First-principles data

TaWMoRu (No. 216) | r²SCAN | volume: 15.7 Å³ per atom
CaGaSiH (P3m1) | LDA | volume: 15.8 Å³ per atom; vs measured: volume = 17.26 Å³/atom (diffraction)
rock-salt NaBr (No. 225), +2% uniaxial strain parallel to [001] | WC | volume: 26.7 Å³ per atom; vs measured: unstrained NaBr (Fm-3m): volume = 26.64 Å³/atom (diffraction)
BaGaGeH (No. 156) | LDA | volume: 20.0 Å³ per atom